When PbFeO(BO3) [Pnma] is calculated with r2SCAN, the mass density is 6.08 g/cm^3, the E_hull (compound itself excluded from the hull) is 141 meV per atom and the cohesive energy E_c is 5.36 eV/atom.

When CoBeB [Pnma] is calculated with r2SCAN, the volume is 8.1 Å3/atom.

When RbMnF₅ [P4/mmm] is calculated with r2SCAN+U, the mass density is 3.34 g/cm^3.

When NaSO₃F·H₂O [P2₁] is calculated with r2SCAN+rVV10, the theoretical E_g is 6.03 eV.

We ran r2SCAN+rVV10 on Ni₂MnSe₄ [C2/m] and found that its mass density is 6.49 g/cm^3, its E_hull (compound itself excluded from the hull) is 53 meV per atom, its cohesive energy E_c is 3.92 eV/atom and its density of states at the Fermi level is 0.49 per eV per atom.

We ran GW (G0W0 from r2SCAN) on Na₂TiS₃ [C2/m] (start: r²SCAN) and found that its theoretical E_g is 2.20 eV.

Measurements on YNiO3 (monoclinic distorted perovskite, insulating state, P21/c) find an ordered moment of 0.7 μB (powder, for Ni). When YNiO3 [R-3] is calculated with r2SCAN+U, the max. atomic moment is 1.47 μ_B, the magnetization is 0.22 T and the FM stabilisation energy against the most favourable competing order is 30 meV per magnetic atom.

We ran r2SCAN+rVV10 on K2TiS3 [C2/c] and found that its total magnetic moment per atom is 0.00 μB/atom.

We ran r2SCAN on Th₂Pd₂Sn [Cmmm] and found that its volume is 24.2 Å3/atom.

When NaFeS₂ [Cmce] is calculated with r2SCAN, the total magnetic moment per atom is 0.00 μB/atom.

We ran PBE on OsSbTe [P2₁/c] and found that its ΔE_f is -0.06 eV/atom.

Experiment gives S8O (Pca21) a volume of 23.66 Å³/atom (diffraction). We ran rev-vdW-DF2 on S8O [Pca21] and found that its volume is 23.2 Å3/atom.

When NiSn(BO₃)₂ [R-3] is calculated with r2SCAN, the volume is 9.4 Å3/atom.

We ran r2SCAN on Sr₃BN₃ [P4/mmm] and found that its ΔE_f is -1.11 eV/atom.

When P₃O₄F₅ [Cm] is calculated with r2SCAN+D4, the mass density is 2.20 g/cm^3 and the E_hull (compound itself excluded from the hull) is 43 meV per atom.

When GdNiZn [P-62m] is calculated with PBE, the max. atomic moment is 6.96 μ_B, the magnetization is 0.00 T, the magnitude of the spin polarisation of the Fermi-level density of states is 0.0 % and the FM stabilisation energy against the most favourable competing order is -10 meV per magnetic atom.

When Yb₃O₄Cl [P4/mmm] is calculated with r2SCAN, the mass density is 8.09 g/cm^3, the E_hull (compound itself excluded from the hull) is 197 meV per atom and the cohesive energy E_c is 5.46 eV/atom.

We ran r2SCAN on Cr₇Se₉Cl₃ [P1] and found that its mass density is 4.78 g/cm^3 and its cohesive energy E_c is 3.64 eV/atom.

We ran r2SCAN+rVV10 on PbTa₂O₅F₂ [Fmm2] and found that its ΔE_f is -2.90 eV/atom.

When Lu₂CrFeSi₄ [Amm2] is calculated with r2SCAN, the elastic shear modulus is 76 GPa and the Young's modulus (Y) is 190 GPa.

We ran PBE on Pt₈B₇ [Cm] and found that its incompressibility is 191 GPa.

We ran r2SCANh on La₂ThN₃Cl [R3m] and found that its theoretical E_g is 2.67 eV.

When Tl2Ca8O9 [R-3m] is calculated with r2SCAN, the theoretical E_g is 1.92 eV.

When YAgSe₂ [R-3m] is calculated with HSEsol, the total magnetic moment per atom is 0.00 μB/atom.

We ran r2SCAN+rVV10 on Tl₄Ba₃O₅ [R3m] and found that its volume is 21.6 Å3/atom.

We ran rev-vdW-DF2 on Pb₂PoBr₂ [R-3m] and found that its mass density is 7.21 g/cm^3 and its E_hull (compound itself excluded from the hull) is 44 meV per atom.

When Ba2SrMoO6 [I4/m] (no spin) is calculated with PBE, the mass density is 5.74 g/cm^3 and the cohesive energy E_c is 5.67 eV/atom.

We ran r2SCAN on EuPdGa₂ [Cmcm] and found that its mass density is 8.14 g/cm^3, its E_hull (compound itself excluded from the hull) is 34 meV per atom, its cohesive energy E_c is 3.70 eV/atom and its density of states at the Fermi level is 0.75 per eV per atom.

We ran r2SCAN+rVV10 on BaAg₂C₄ [P6/mmm] and found that its total magnetic moment per atom is 0.00 μB/atom.

We ran r2SCAN on GdYAu [Pnma] and found that its elastic shear modulus is 24 GPa and its Young's modulus (Y) is 65 GPa.

Experimentally, Cr2O3 (Al2O3 type, R-3c) has a Curie-Weiss temperature of -485 K. We ran r2SCAN linear response on chromia (Cr₂O₃) [R32] (transition: Néel) and found that its Néel temperature in the mean-field approximation (linear response) is 739 K, its Curie-Weiss temperature from linear response is -400 K, its linear-response magnon bandwidth W is 192 meV and its spin-wave velocity (linear response) is 17.5 km/s.

When ScCuAg [P4/nmm] is calculated with r2SCAN, the volume is 16.7 Å3/atom.